1. ordered CaZr0.5Ti0.5O3 (P4/mmm): PBE calculated direct gap E_g,dir 1.965 eV
2. Al2Sc2InYN6 (C2), uniaxially strained by +1.6% along [010]: RPBE calculated direct gap E_g,dir 2.019 eV
3. m-ZrO2: PBE0@PBE calculated direct gap E_g,dir 6.373 eV [measured: smallest direct gap = 5.3 eV (monoclinic, electron energy loss spectroscopy)]
4. ordered W0.5Mo0.5O3 (Pmma): r2SCAN calculated direct gap E_g,dir 0.511 eV
5. Ta3O7F (Cmmm): PW91 calculated direct gap E_g,dir 2.820 eV
6. BSb, free-standing 2D crystal: GLLB-SC calculated direct gap E_g,dir 0.451 eV
7. Rb2Se3 (Cmc2_1): HSE06@PBE calculated direct gap E_g,dir 1.472 eV
8. Zn3S2Te (P3m1): PBE calculated direct gap E_g,dir 0.344 eV
9. Cs4LiAgV2O8 (Cm), +3% uniaxial strain along [100]: AM05 calculated direct gap E_g,dir 3.179 eV
10. HgBr2 (P4_2/nmc): HSE06@PBE calculated direct gap E_g,dir 2.355 eV [measured: HgBr2 (Cmc21): band gap = 3.3 eV]
11. ordered Hf0.5Ti0.5O2 (P-4m2): GW (G₀W₀@PBE) calculated direct gap E_g,dir 3.918 eV
12. BiLi2AsF12 (P-1), uniaxially strained by +0.5% along [001]: HSE06@PBE calculated direct gap E_g,dir 4.911 eV
13. ordered BiGa0.5In0.5O3 (P-6m2): HSE06@PBE calculated direct gap E_g,dir 3.130 eV
14. Bi7Sb (R3m), uniaxially strained by -2% along [0001]: BLYP (remark: doubtful: it relaxed to a cell whose proportions differ from the given one's by over 8%) calculated direct gap E_g,dir 0.349 eV
15. Bi2OTe2, sheet: PBE+D3(BJ) calculated direct gap E_g,dir 0.795 eV
16. ordered Ge0.5Si0.5O2 (Cmmm): GW (G₀W₀@PBE) calculated direct gap E_g,dir 5.550 eV
17. ordered CuIn0.5Ga0.5Te2 (I-4): PBE0 calculated direct gap E_g,dir 1.769 eV [measured: CuIn0.5Ga0.5Te2 (alloy, I-42d): band gap = 1.27 eV (film, optical absorption)]
18. ordered MgSn0.5Si0.5N2 (I-4): PBEsol+D3(BJ) calculated direct gap E_g,dir 2.421 eV
19. rock-salt NaF: PBE0@PBE calculated direct gap E_g,dir 9.025 eV [measured: band gap = 11.5 eV (approximate value)]
20. tetragonal TiBaO3, (100) plane strained biaxially by +2.4%: HSEsol calculated direct gap E_g,dir 3.719 eV [measured: unstrained TiBaO3 (tetragonal, P4mm): smallest direct gap = 3.05 eV (single crystal, 298 K, from k^2 extrapolation, optical absorption edge)]
21. rutile-type SiO2: LDA calculated direct gap E_g,dir 5.268 eV [measured: optical gap = 8.75 eV (single crystal, 290 K, optical absorption threshold)]
22. Pb5SnS4Se2 (C2/m), +1.5% uniaxial strain along [010]: r2SCAN calculated direct gap E_g,dir 0.531 eV
23. ordered In0.5Sc0.25Al0.25N (Cm), cell parameters taken from In2GaAlN4: SCAN calculated direct gap E_g,dir 1.523 eV
24. ZrS2 (Pbcn): PBE calculated direct gap E_g,dir 0.749 eV
25. ordered Sn0.5Ge0.5HfO4 (Cmm2), at 4 GPa: r2SCAN calculated direct gap E_g,dir 3.030 eV
26. half-Heusler BiCoZr: HSE06 calculated direct gap E_g,dir 2.420 eV
27. thortveitite-type Cd2As2O7, (001) plane strained biaxially by -0.75%: HSE06@PBE calculated direct gap E_g,dir 3.644 eV
28. C3Ge2Si (P3m1): PBE0 calculated direct gap E_g,dir 5.176 eV
29. SrSnHf2O6 (Pmm2): PBE0@PBE calculated direct gap E_g,dir 4.843 eV
30. geikielite (MgTiO3) (R-3): PBE calculated direct gap E_g,dir 3.601 eV [measured: band gap = 3.7 eV (geikielite)]
31. ordered Ba0.5Sr0.5TiO3 (I4mm), shear strain of +3% between the [001] and [100] directions: PBE calculated direct gap E_g,dir 2.163 eV [measured: Ba0.5Sr0.5TiO3 (alloy, Pm-3m): smallest direct gap = 3.96 eV (film, optical transmittance)]
32. cubic perovskite NbKO3, (001) plane strained biaxially by -1%: PBEsol calculated direct gap E_g,dir 2.181 eV